Calculated properties

When RhSi2 (Fm-3m) is calculated with LDA, the mean atomic volume is 14.7 Å^3/atom.

We ran MACE-MPA-0 (machine-learned potential) on Cr2V (I4/mmm) and found that its mean atomic volume is 12.3 Å^3/atom.

When PdTa2Zn2Zr (I4mm) is calculated with r²SCAN, the mean atomic volume is 16.8 Å^3/atom.

When ordered Mg0.25Cd0.5Hg0.25S (I-42m) ((001) biaxial strain, ε = +1%) is calculated with PBEsol, the mean atomic volume is 24.4 Å^3/atom.

When CdP4STl4 (R3m) (at a pressure of 1.5 GPa) is calculated with r²SCAN, the mean atomic volume is 26.6 Å^3/atom.

When K3H3BrCl2I3 (P1) is calculated with r²SCAN, the mean atomic volume is 37.7 Å^3/atom.

When stannite Ag2CdGeSe4 (I-42m) is calculated with MACE-MPA-0 (machine-learned potential), the mean atomic volume is 27.5 Å^3/atom.

We ran HISS on Al5Bi2PSb2 (R3m) and found that its mean atomic volume is 28.1 Å^3/atom.

We ran r2SCAN+D3(BJ) on AuO2F6 (P-1) (at 3 GPa) and found that its mean atomic volume is 11.7 Å^3/atom. In experiments on AuO2F6 (P-1) at ambient pressure, the volume is 13.27 Å³/atom (diffraction).

We ran r²SCAN on CaCuAs (P63/mmc) and found that its mean atomic volume is 19.8 Å^3/atom.

When As2O2Se (I4/mmm) is calculated with PBEsol, the mean atomic volume is 13.9 Å^3/atom.

We ran CHGNet 0.3.0 (machine-learned potential) on C54 Ge2Ti (Fddd) and found that its mean atomic volume is 16.2 Å^3/atom. As measured, it has a volume of 15.97 Å³/atom (diffraction).

When AgBa2Cd2CuS5 (Cm) ((001) biaxial strain, ε = +2.25%) is calculated with MACE-MPA-0+D3(BJ) (machine-learned potential), the mean atomic volume is 23.8 Å^3/atom.

When ordered Cs0.5K0.5H (R3m) is calculated with LDA, the mean atomic volume is 23.8 Å^3/atom.

We ran non-SCC DFTB (tight binding) on α-quartz O2Si (at a pressure of 4 GPa) and found that its mean atomic volume is 11.0 Å^3/atom. When O2Si (P3121) at ambient pressure is measured, the volume is 12.58 Å³/atom (diffraction).

We ran r²SCAN on NaAgGa2S4 (I-4) and found that its mean atomic volume is 22.2 Å^3/atom.

We ran PBEsol on AlCu (P6/mmm) (-2.4% [1-100] uniaxial strain) and found that its mean atomic volume is 14.7 Å^3/atom. Experimentally, unstrained AlCu (C2/m) has a volume of 14.03 Å³/atom (diffraction).

When Sr2HfO4 (Pbam) is calculated with PET-MAD-S 1.6+D3(BJ) (machine-learned potential), the mean atomic volume is 14.7 Å^3/atom.

When ordered In0.5Ga0.5SbP2 (Amm2) is calculated with HSEsol, the mean atomic volume is 20.7 Å^3/atom.

We ran PET-OMat-S (machine-learned potential) on Nb5V3 (P4/mmm) and found that its mean atomic volume is 16.5 Å^3/atom.

When Li3LuAs2 (P-3m1) is calculated with PET-MAD-S 1.6 (machine-learned potential), the mean atomic volume is 16.7 Å^3/atom.

We ran BEEF-vdW on ordered In0.6Al0.4As0.2Sb0.8 (R3m) (at a pressure of 4.5 GPa) and found that its mean atomic volume is 30.3 Å^3/atom.

When FeLaMnSi2 (F222) is calculated with r²SCAN (remark: doubtful), the mean atomic volume is 17.5 Å^3/atom.

We ran BEEF-vdW on ordered Ti2Sn0.5Ge0.5AsTe2 (I-42m) and found that its mean atomic volume is 21.0 Å^3/atom.